{"formula": "RuCu3Al8", "sg": "C222, orthorhombic", "xc": "DFT-LDA", "lattice constant a [Å]": 4.876, "lattice constant b [Å]": 8.389, "lattice constant c [Å]": 8.477, "density [g/cm³]": 4.861, "mean distance to the nearest neighbour [Å]": 2.500, "shortest distance from Ru to its first shell of neighbours [Å]": 2.438}
{"formula": "AlB2-type TaB2", "sg": "P6/mmm", "xc": "DFT (PBE)", "lattice constant a [Å]": 3.101, "lattice constant c [Å]": 3.326, "density [g/cm³]": 12.14, "mean distance to the nearest neighbour [Å]": 2.008, "shortest distance from Ta to its first shell of neighbours [Å]": 2.444, "longest distance from Ta to its first shell of neighbours [Å]": 2.444, "experiment": "a = 3.078, c = 3.265 Å (AlB2 type), density = 12.58 g/cm³"}
{"formula": "SnSi3Ge4", "sg": "Amm2, orthorhombic", "case": "-2% (001) biaxial strain", "xc": "DFT (PBE)", "lattice constant a [Å]": 3.979, "lattice constant b [Å]": 7.976, "lattice constant c [Å]": 11.67, "density [g/cm³]": 4.425, "mean distance to the nearest neighbour [Å]": 2.431, "shortest distance from Ge to its first shell of neighbours [Å]": 2.380}
{"formula": "Ni2ZnGe", "sg": "Fm-3m", "case": "at 1.5 GPa", "xc": "DFT (PBEsol)", "lattice constant a [Å]": 5.712, "density [g/cm³]": 9.102, "mean distance to the nearest neighbour [Å]": 2.473, "shortest distance from Ge to its first shell of neighbours [Å]": 2.473, "longest distance from Ge to its first shell of neighbours [Å]": 2.473, "change in volume [%]": -0.821}
{"formula": "SmV3Ni2", "sg": "P6/mmm, hexagonal", "xc": "DFT (PBE)", "lattice constant a [Å]": 9.061, "lattice constant c [Å]": 4.022}
{"formula": "KPb2PCl2", "sg": "P-6m2, hexagonal", "case": "P = 4 GPa", "xc": "DFT (PBEsol)", "lattice constant a [Å]": 3.958, "lattice constant c [Å]": 11.33, "density [g/cm³]": 5.999, "mean distance to the nearest neighbour [Å]": 2.901, "shortest distance from Cl to its first shell of neighbours [Å]": 2.960, "longest distance from Cl to its first shell of neighbours [Å]": 3.100}
{"formula": "ScCu3Se3", "sg": "R-3, rhombohedral", "case": "P = 5 GPa", "xc": "r2SCAN meta-GGA", "lattice constant a [Å]": 6.677, "lattice constant c [Å]": 18.95, "density [g/cm³]": 6.436, "mean distance to the nearest neighbour [Å]": 2.426, "shortest distance from Se to its first shell of neighbours [Å]": 2.383, "longest distance from Se to its first shell of neighbours [Å]": 2.699, "experiment": "ScCu3Se3 (trigonal, P-3) at ambient pressure: density = 6.5 g/cm³ (X-ray)"}
{"formula": "HfZrO4", "sg": "P-4m2", "case": "at 20 GPa", "xc": "DFT (PBE)", "lattice constant a [Å]": 3.519, "lattice constant c [Å]": 5.028, "density [g/cm³]": 8.897, "mean distance to the nearest neighbour [Å]": 2.067, "mean distance from the Zr site to its 4 nearest neighbours [Å]": 2.072}
{"formula": "Pb8Se7Te", "sg": "C2/m, monoclinic", "case": "+1% (100) biaxial strain", "xc": "r2SCAN meta-GGA", "lattice constant a [Å]": 15.12, "lattice constant b [Å]": 8.885, "lattice constant c [Å]": 7.702, "density [g/cm³]": 7.976, "mean distance to the nearest neighbour [Å]": 3.102, "shortest distance from Te to its first shell of neighbours [Å]": 3.205}
{"formula": "Ag4Cu5Sn2Sb", "sg": "Cm", "xc": "DFT (PBEsol)", "lattice constant a [Å]": 14.48, "lattice constant b [Å]": 4.102, "lattice constant c [Å]": 7.569, "density [g/cm³]": 9.602, "mean distance to the nearest neighbour [Å]": 2.738, "β of the conventional cell [°]": 121.5}
{"formula": "MnSbSe2I", "sg": "C2/m, monoclinic", "xc": "DFT (PBE)", "lattice constant a [Å]": 13.49, "lattice constant b [Å]": 4.061, "lattice constant c [Å]": 10.22, "density [g/cm³]": 5.477, "mean distance to the nearest neighbour [Å]": 2.701, "β of the conventional cell [°]": 91.86, "experiment": "a = 13.319, b = 4.036, c = 10.105 Å (153 K, X-ray diffraction, on the paper's own axes)"}
{"formula": "HfZr2O6", "sg": "C2, monoclinic", "case": "-3% [001] uniaxial strain", "xc": "DFT (PBE)", "lattice constant a [Å]": 10.89, "lattice constant b [Å]": 6.292, "lattice constant c [Å]": 6.616, "density [g/cm³]": 3.347, "mean distance to the nearest neighbour [Å]": 1.958, "shortest distance from O to its first shell of neighbours [Å]": 1.957}
{"formula": "CaPtCdSn", "sg": "Amm2, orthorhombic", "xc": "DFT (PBEsol)", "lattice constant a [Å]": 7.768, "lattice constant b [Å]": 4.373, "lattice constant c [Å]": 10.32, "density [g/cm³]": 8.830, "mean distance to the nearest neighbour [Å]": 2.796, "shortest distance from Sn to its first shell of neighbours [Å]": 2.703}
{"formula": "In3GaAl4O12", "sg": "R3, rhombohedral", "case": "P = 20 GPa", "xc": "DFT (PBEsol)", "lattice constant a [Å]": 4.971, "lattice constant c [Å]": 25.52, "density [g/cm³]": 6.513, "mean distance to the nearest neighbour [Å]": 1.871, "shortest distance from O to its first shell of neighbours [Å]": 1.821, "longest distance from O to its first shell of neighbours [Å]": 2.256}
{"formula": "Mg14MoGa", "sg": "Amm2, orthorhombic", "xc": "DFT (PBEsol)", "lattice constant a [Å]": 10.06, "lattice constant b [Å]": 6.116, "lattice constant c [Å]": 10.75, "density [g/cm³]": 2.539, "mean distance to the nearest neighbour [Å]": 2.991}
{"formula": "anti-CdI2-type dititanium monoxide", "case": "+0.5% (0001) biaxial strain", "xc": "DFT (PBEsol)", "lattice constant a [Å]": 2.968, "lattice constant c [Å]": 4.711, "density [g/cm³]": 5.162, "mean distance to the nearest neighbour [Å]": 2.112, "shortest distance from Ti to its first shell of neighbours [Å]": 2.112, "longest distance from Ti to its first shell of neighbours [Å]": 2.112, "experiment": "unstrained Ti2O (anti-CdI2 type, P-3m1): a = 2.96 Å (298 K); unstrained Ti2O (hexagonal, P-3m1): density = 5 g/cm³ (X-ray density)"}
{"formula": "W2SSe3", "sg": "P3m1, trigonal", "xc": "PBE+D3(BJ)", "lattice constant a [Å]": 3.245, "lattice constant c [Å]": 12.61, "density [g/cm³]": 9.196, "mean distance to the nearest neighbour [Å]": 2.493, "shortest distance from W to its first shell of neighbours [Å]": 2.419, "longest distance from W to its first shell of neighbours [Å]": 2.535}
{"formula": "Mn3Co3S8", "sg": "R-3m, rhombohedral", "case": "+2.4% (0001) biaxial strain", "xc": "DFT (PBE)", "lattice constant a [Å]": 6.886, "lattice constant c [Å]": 16.37, "density [g/cm³]": 4.433, "mean distance to the nearest neighbour [Å]": 2.228, "shortest distance from Mn to its first shell of neighbours [Å]": 2.371, "longest distance from Mn to its first shell of neighbours [Å]": 2.375}
{"formula": "RuCo2PdSi8", "sg": "P4/mmm, tetragonal", "xc": "DFT (PBE)", "lattice constant a [Å]": 3.803, "lattice constant c [Å]": 11.78, "density [g/cm³]": 5.362, "mean distance to the nearest neighbour [Å]": 2.345, "shortest distance from Si to its first shell of neighbours [Å]": 2.297, "longest distance from Si to its first shell of neighbours [Å]": 2.689}
{"formula": "BiSb3SeTe5", "sg": "Cm, monoclinic", "case": "-2.4% (100) biaxial strain", "xc": "PBE+D3(BJ)", "lattice constant a [Å]": 20.45, "lattice constant b [Å]": 4.154, "lattice constant c [Å]": 7.206, "density [g/cm³]": 7.054, "mean distance to the nearest neighbour [Å]": 2.957, "shortest distance from Sb to its first shell of neighbours [Å]": 2.808}
{"formula": "Ta4NiAl11", "sg": "C222", "case": "-1% biaxial strain in the (001) plane", "xc": "DFT-LDA", "lattice constant a [Å]": 5.269, "lattice constant b [Å]": 8.399, "lattice constant c [Å]": 10.69, "density [g/cm³]": 7.576, "mean distance to the nearest neighbour [Å]": 2.620, "shortest distance from Al to its first shell of neighbours [Å]": 2.567}
{"formula": "La2FeAlO6", "sg": "R-3, rhombohedral", "case": "+3% (0001) biaxial strain", "xc": "DFT (PBEsol)", "lattice constant a [Å]": 5.524, "lattice constant c [Å]": 12.72, "density [g/cm³]": 6.765, "mean distance to the nearest neighbour [Å]": 2.036, "shortest distance from La to its first shell of neighbours [Å]": 2.476, "longest distance from La to its first shell of neighbours [Å]": 3.048}
{"formula": "WMoSi4", "sg": "P2, monoclinic", "case": "-2.4% (001) biaxial strain", "xc": "DFT (PBEsol)", "lattice constant a [Å]": 4.473, "lattice constant b [Å]": 6.432, "lattice constant c [Å]": 8.045, "density [g/cm³]": 8.441, "mean distance to the nearest neighbour [Å]": 2.502, "shortest distance from Si to its first shell of neighbours [Å]": 2.492}
{"formula": "WVS2Se2", "sg": "P-6m2", "xc": "PBE+D3(BJ)", "lattice constant a [Å]": 3.207, "lattice constant c [Å]": 12.30, "density [g/cm³]": 6.923, "mean distance to the nearest neighbour [Å]": 2.440}
{"formula": "silicon(IV) oxide (SiO2)", "sg": "I41/amd, tetragonal", "xc": "DFT (PBEsol)", "lattice constant a [Å]": 3.501, "lattice constant c [Å]": 8.471, "density [g/cm³]": 3.844, "mean distance to the nearest neighbour [Å]": 1.766, "experiment": "SiO2 (hexagonal): density = 2650 kg/m³ (298 K)"}
{"formula": "rhombohedral lanthanum aluminium oxide", "case": "+1% (0001) biaxial strain", "xc": "DFT-LDA", "lattice constant a [Å]": 5.362, "lattice constant c [Å]": 12.89, "density [g/cm³]": 6.640, "mean distance to the nearest neighbour [Å]": 2.012, "shortest distance from O to its first shell of neighbours [Å]": 1.894, "longest distance from O to its first shell of neighbours [Å]": 1.894, "experiment": "unstrained LaAlO3 (pseudocubic, R-3c): a = 3.792 Å (298 K, pseudocubic cell); unstrained LaAlO3 (rhombohedral perovskite, R-3c): density = 6.51 g/cm³"}
{"formula": "NdNi4B4", "sg": "P42/n, tetragonal", "xc": "DFT (PBE)", "lattice constant a [Å]": 7.222, "lattice constant c [Å]": 3.734}
{"formula": "LaScSi2O7", "sg": "C2, monoclinic", "xc": "DFT (PBE)", "lattice constant a [Å]": 6.972, "lattice constant b [Å]": 8.894, "lattice constant c [Å]": 4.721, "density [g/cm³]": 4.062, "mean distance to the nearest neighbour [Å]": 1.749, "β of the conventional cell [°]": 100.5}
{"formula": "InGaSb2", "sg": "P3m1, trigonal", "case": "P = 6 GPa", "xc": "DFT (PBE)", "lattice constant a [Å]": 4.350, "lattice constant c [Å]": 7.230, "density [g/cm³]": 5.998, "mean distance to the nearest neighbour [Å]": 2.643, "mean distance from the Sb site to its 4 nearest neighbours [Å]": 2.682}
{"formula": "Ge2SbGaTe5", "sg": "P3m1, trigonal", "xc": "rVV10", "lattice constant a [Å]": 4.255, "lattice constant c [Å]": 34.87, "density [g/cm³]": 5.921, "mean distance to the nearest neighbour [Å]": 2.935}
{"formula": "Pd3GaBiS2", "sg": "R-3m, rhombohedral", "xc": "DFT (PBE)", "lattice constant a [Å]": 5.691, "lattice constant c [Å]": 14.53, "density [g/cm³]": 8.091, "mean distance to the nearest neighbour [Å]": 2.538, "shortest distance from Bi to its first shell of neighbours [Å]": 2.927, "longest distance from Bi to its first shell of neighbours [Å]": 2.927}
{"formula": "titanium monoaluminide (TiAl)", "sg": "P-6m2, hexagonal", "case": "+1.6% (11-20) biaxial strain", "xc": "DFT (PBE)", "lattice constant a [Å]": 2.901, "lattice constant c [Å]": 4.719, "density [g/cm³]": 3.680, "mean distance to the nearest neighbour [Å]": 2.824, "shortest distance from Ti to its first shell of neighbours [Å]": 2.824, "longest distance from Ti to its first shell of neighbours [Å]": 2.901, "experiment": "unstrained TiAl (P4/mmm): density = 3.8 g/cm³ (given as specific gravity)"}